## Ga5As4Sb in Imm2, (100) surface, 4.1 Å film
PBE0@PBE results
ionization potential: 5.86 eV

## β-Si3N4, S_N (site 1 of 2), 1 in every 16 substituted
LDA results
cell parameter a: 7.694 angstrom
lattice constant c: 2.936 angstrom
average bond length at the dopant site (3 nearest neighbors): 2.134 angstrom
change in cell volume per atom: 4.653 %

## Ta4SeS in P4mm, no. 99, 2D slab, 1L
PBE+D3(BJ) results
electronic density of states near the Fermi level (within about 0.2 eV): 0.631 states/eV per atom

## TaNi2, (110) slab, thickness ~11 Å, Fe replacing the outermost Ni atoms
r2SCAN results
electronic density of states near the Fermi level (within about 0.2 eV): 0.725 states/eV per atom
spin polarization near EF: -34.27 %
largest atomic spin magnetic moment: 2.508 μ_B

## γ-TeO2, (010) slab, 7.7-Å-thick slab
MACE-MPA-0 (machine-learned potential) results
surface energy γ: 0.31 J/m2

## Na3AsSe4 in P-421c, no. 114, (100) slab, 18.6-Å-thick slab
PBE results
calculated min. direct gap: 0.712 eV

## ZnGa2S4 in R-3m, no. 166, 2D slab, 2-layer
r²SCAN+D3(BJ) results
cleavage energy: 0.27 J/m2

## ZrWC2, (11-20) slab, ~9 Å thick, indexed on the ordered crystal's axes, outermost W replaced by Ta
PBE results
electronic density of states near the Fermi level (within about 0.2 eV): 0.494 states/eV per atom

## ScTaS6 in Pm, no. 6, neutral V_Sc, periodic cell with 32 atoms
LDA results
remark: doubtful
total magnetization of the cell: 0.172 μ_B
largest atomic spin magnetic moment: 0.050 μ_B

## NaCl-type LuBi
r2SCAN results
cell parameter a: 6.206 angstrom
ρ: 10.67 g/cc
average nearest-neighbor distance: 3.103 angstrom
shortest interatomic distance: 3.103 angstrom
observed: a = 6.16 Å

## CaF2-type PtAl2, (110) slab, 10.5-Å-thick slab
PBE results
E_vac − EF: 4.48 eV

## TaSiC2 in R3m
r2SCAN results
electronic density of states near the Fermi level (within about 0.4 eV): 0.316 states/eV per atom